Calculated properties

1. Ta₂O₅ (space group #59): DFT-PBE atomic volume 13.9 Å3/atom [experimental value: Ta2O5 (Pmmm): volume 12.73 Å³/atom (diffraction)]
2. MoOsHgZn (space group #99), at 8 GPa: DFT-r2SCAN computed energy band gap 0.00 eV
3. Eu₃Co₆Sn₅ (space group #71): PBE+U atomic volume 20.2 Å3/atom
4. PdSeS (space group #14), +1% uniaxial strain along [001]: rVV10 elastic strain energy 0.140 meV atom⁻¹, uniaxial stress (tension positive) 0.164 GPa
5. zinc-blende GaBi (space group #216): DFT-PBE ρ 6.913 g cm⁻³, ⟨dNN⟩ 2.791 angstrom, unit cell dimension a 6.445 angstrom, mean bond length between the Bi site and its 4 nearest neighbours 2.791 angstrom
6. LiFeN (space group #186), -1.5% uniaxial strain along [0001]: DFT-PBEsol elastic strain energy 0.828 meV atom⁻¹, uniaxial stress (tension positive) -1.440 GPa
7. Hf₃Ti₂MoN₆ (space group #6), -0.8% biaxial strain in the (010) plane: DFT-r2SCAN unit cell dimension a 5.406 angstrom, b-axis lattice constant 3.134 angstrom, c lattice constant 7.483 angstrom, ρ 10.63 g cm⁻³, ⟨dNN⟩ 2.135 angstrom, shortest bond length from N to its first coordination sphere 2.013 angstrom
8. CrBr3 (space group R-3), -0.5% biaxial strain in the (0001) plane: rev-vdW-DF2 atomic volume 26.1 Å3/atom [experimental value: unstrained CrBr3 (R-3): volume 25.74 Å³/atom (diffraction)]
9. beta-Sn₃N₄, +2% biaxial strain in the (11-20) plane, other dimensions held: PET-OMat-S+D3(BJ) (machine-learned potential) elastic strain energy 10.71 meV atom⁻¹, avg. in-plane stress (+ = tension) 4.993 GPa
10. ordered Sn₀.₂₅Si₀.₇₅ (space group #115): WC incompressibility 74 GPa
11. cubic Sc₂O₃ (space group #206): DFT-PBE unit cell dimension a 9.894 angstrom, ρ 3.783 g cm⁻³, ⟨dNN⟩ 2.100 angstrom, shortest bond length from Sc to its first coordination sphere 2.097 angstrom, longest Sc–X distance (X = first-shell neighbor) 2.171 angstrom [experimental value: a = 9.846 Å (cubic C-type (bixbyite)), density 3.864 g/cm³ (body-centred cubic)]
12. TaTiS₃Te (space group #156): DFT-PBEsol (remark: doubtful: it includes the strain energy of another functional's geometry) enthalpy of formation -0.96 eV atom⁻¹